hexagonal Ni₂In, pressurized to 4 GPa / PBE / lattice parameter along the a axis: 4.282 Å / cell length c: 5.202 Å / density: 9.337 g cm⁻³ / average nearest-neighbour interatomic distance: 2.515 Å / shortest In–neighbor distance in the first coordination shell: 2.472 Å / distance from In to its farthest first-shell neighbor: 2.793 Å [experiment: Ni2In (B82, P63/mmc) at ambient pressure: a = 4.18, c = 5.13 Å]
clausthalite (PbSe), under uniaxial strain of -2% in the [111] direction / GFN1-xTB (tight binding) / atomic volume: 25.9 Å³/atom [experiment: unstrained PbSe (Fm-3m): volume 28.71 Å³/atom (diffraction)]
β-SiC, under uniaxial strain of -1.2% in the [001] direction / RPBE / lowest zone-center optical phonon frequency (negative if imaginary): 771.3 1/cm
Rb₂CdHfTe₄ (No. 187) / SCAN (remark: doubtful: it includes the strain energy of another functional's geometry) / ΔE_f: -0.59 eV atom⁻¹